Task: estimate the LDA result for the (11-20) rhombohedral Sc$_2$SbTe surface (R3m) (t$_{film}$ = 6.0 Å).
Answer: mean density of states in a window of roughly ±0.2 eV centred on E$_F$ 0.735 states/eV per atom

Task: estimate the HSE06 result for Nb3MoRu2 (Cmmm) (remark: doubtful: it includes the strain energy of another functional's geometry).
Answer: ΔH$_f$ -0.38 eV atom⁻¹

Task: estimate the MS1 result for selenium incorporated on the phosphorus sublattice (Se$_\text{P}$) in triclinic SnCdPAs (P1) (substituted fraction x = 1/10) (remark: doubtful: it includes the strain energy of another functional's geometry).
Answer: energy of substitution -0.03 eV

Task: estimate the r2SCAN result for tetragonal ZnPd$_4$Y$_2$Si$_3$ (P-4m2).
Answer: mean density of states in a window of roughly ±0.4 eV centred on E$_F$ 0.511 states/eV per atom

Task: estimate the PBEsol result for tetragonal Cu$_4$PdPt$_5$ (P4/mmm).
Answer: ΔH$_f$ -0.10 eV atom⁻¹

Q: What does HSE03 give for the (110) tetragonal AgNiPt$_4$ surface (P4/mmm) (t$_{film}$ = 5.8 Å)?
A: The calculated band-gap energy is 0.00 eV.

Task: estimate the MACE-MPA-0 (machine-learned potential) result for orthorhombic Au$_2$La$_3$ (Fmmm).
Answer: compression modulus 47 GPa

Task: estimate the LDA result for KGeF3 (P21/m) (remark: doubtful: it includes the strain energy of another functional's geometry).
Answer: ΔH$_f$ -2.59 eV atom⁻¹

Task: estimate the r²SCAN-L result for a neutral ruthenium monovacancy (V$_\text{Ru}$) in tetragonal AgRuSrP (P4/nmm) (32-atom cell, chemical potentials of the pure elements) (remark: doubtful: it includes the strain energy of another functional's geometry).
Answer: formation energy E$_f$ 1.80 eV

Q: What does AM05 give for the (110) cubic AlRuCrHf surface (F-43m) (t$_{film}$ = 11.0 Å) (remark: doubtful: it includes the strain energy of another functional's geometry)?
A: The surface energy is 2.57 J/m2.

Task: estimate the HSE06 result for the (001) monoclinic In$_2$SrI$_4$ surface (C2/m) (t$_{film}$ = 16.4 Å).
Answer: mean nearest-neighbour (NN) spacing 3.276 Å, vertical distance between the film's topmost and bottommost nuclei 14.42 Å and minimum atomic pair distance r$_{min}$ 3.248 Å

Q: What does HSE06 give for the (10-10) hexagonal SnHgCa surface (P6$_3$mc) (t$_{film}$ = 16.6 Å) (remark: doubtful: it includes the strain energy of another functional's geometry)?
A: The surface energy is 0.94 J/m2.

Task: estimate the HSE06 result for the (010) monoclinic Sn$_5$BaTe$_6$ surface (C2/m) (t$_{film}$ = 20.4 Å).
Answer: IP 5.05 eV

Q: What does PBEsol give for nitrogen incorporated on the oxygen sublattice (N$_\text{O}$) in tetragonal YLaSbO$_2$ (I4mm) (substituted fraction x = 1/10)?
A: The mean density of states in a window of roughly ±0.4 eV centred on E$_F$ is 0.183 states/eV per atom.

Q: What does OFR2 give for monoclinic GaAlRh$_2$Ge (Cm)?
A: The calculated band-gap energy is 0.00 eV.

Task: estimate the HSE06 result for a neutral zinc monovacancy (V$_\text{Zn}$) (site 3 of 4) in monoclinic Zn$_4$Mg$_4$S$_7$Se (Pm) (simulation box of 32 atoms).
Answer: calculated widest gap in the density of states around E$_F$ 1.683 eV, calculated HOMO-LUMO gap 0.771 eV, total spin magnetic moment of the cell 2 Bohr magnetons and maximum site-projected spin moment 0.404 Bohr magnetons

Task: estimate the HSE06+D3(BJ) result for a neutral sulfur monovacancy (V$_\text{S}$) (site 2 of 2) in trigonal Hf$_3$S$_4$Te$_2$ (P-3m1) (simulation box of 36 atoms).
Answer: mean density of states in a window of roughly ±0.4 eV centred on E$_F$ 0.193 states/eV per atom

Task: estimate the rVV10 result for Au substituting for Mg in MgCuP (P63/mmc) (1 in 24).
Answer: mean density of states in a window of roughly ±0.4 eV centred on E$_F$ 0.116 states/eV per atom

Q: What does PBEsol give for orthorhombic Mo$_3$V (Immm)?
A: The mean density of states in a window of roughly ±0.2 eV centred on E$_F$ is 0.511 states/eV per atom, the Fermi velocity averaged over the Fermi surface is 6.913 10⁵ m/s, the G$_{VRH}$ is 113.9 GPa, the polycrystalline Young's modulus (Hill) is 298.5 GPa, the Poisson's ratio (Hill) is 0.310 and the v$_L$ (polycrystal) is 6.579 km/s.

Task: estimate the PBEsol result for gold incorporated on the palladium sublattice (Au$_\text{Pd}$) (site 4 of 4) in triclinic In$_2$Pd$_8$La (P-1) (substituted fraction x = 1/24).
Answer: energy of substitution 0.12 eV

Task: estimate the r2SCAN result for the (001) tetragonal Ni$_4$Rh$_5$ surface (I4/mmm) (t$_{film}$ = 3.6 Å).
Answer: spin polarisation in the vicinity of the Fermi level -43.82 % and maximum site-projected spin moment 1.069 Bohr magnetons

Task: estimate the HSE06 result for neutral interstitial selenium (Se$_\text{i}$) in trigonal ZnCd$_5$Se$_6$ (P3m1) (36-atom cell, chemical potentials of the pure elements) (remark: doubtful: it includes the strain energy of another functional's geometry).
Answer: formation energy E$_f$ 1.09 eV

Task: estimate the DD-RSH-CAM result for trigonal PtNaRbC$_6$N$_6$ (P312).
Answer: calculated band-gap energy 9.98 eV

Task: estimate the PET-MAD-S 1.6+D3(BJ) (machine-learned potential) result for Mg2Cd3S3Se2 (R3m).
Answer: softest optical mode frequency at q = 0 (negative if unstable) 26.92 cm-1

Q: What does rVV10 give for rhodium incorporated on the selenium sublattice (Rh$_\text{Se}$) in beta-GaSe (substituted fraction x = 1/16) (remark: doubtful: the moment doesn't fit the electron count, so bands are partly filled on this k-mesh)?
A: The calculated widest gap in the density of states around E$_F$ is 0.522 eV and the calculated HOMO-LUMO gap is 0.000 eV.
In the lab, undoped GaSe (P63/mmc) shows a band gap of 2.0 eV.

Task: estimate the PBEsol result for the (110) cubic AlMo$_2$Ti surface (F-43m) (t$_{film}$ = 11.0 Å).
Answer: mean density of states in a window of roughly ±0.2 eV centred on E$_F$ 0.737 states/eV per atom

Task: estimate the rVV10 result for neutral selenium on the tellurium site (Se$_\text{Te}$) in trigonal Hf$_3$S$_3$Se$_2$Te (P3m1) (simulation box of 36 atoms).
Answer: mean density of states in a window of roughly ±0.4 eV centred on E$_F$ 0.173 states/eV per atom

Q: What does SevenNet-0 (machine-learned potential) give for the (11-20) rhombohedral Cu$_2$NiBa surface (R3m) (t$_{film}$ = 4.2 Å)?
A: The surface energy is 0.83 J/m2.

Q: What does r2SCAN give for the (001) tetragonal In$_6$Co$_4$Ca surface (I-42m) (t$_{film}$ = 9.5 Å) (remark: doubtful)?
A: The spin polarisation in the vicinity of the Fermi level is 1.07 %.

Task: estimate the r2SCAN result for a neutral platinum monovacancy (V$_\text{Pt}$) in tetragonal Al$_4$PtSi (P4/mmm) (simulation box of 24 atoms).
Answer: mean density of states in a window of roughly ±0.4 eV centred on E$_F$ 0.334 states/eV per atom

Task: estimate the PBEsol result for the (010) orthorhombic Sn$_2$MgSb$_2$ surface (Cmc2$_1$) (t$_{film}$ = 8.6 Å).
Answer: calculated direct band gap 0.381 eV

Task: estimate the HSE06 result for gallium incorporated on the tin sublattice (Ga$_\text{Sn}$) in monoclinic Sn$_2$Mg$_2$PAs$_3$ (C2) (substituted fraction x = 1/8).
Answer: calculated widest gap in the density of states around E$_F$ 1.450 eV and calculated HOMO-LUMO gap 0.000 eV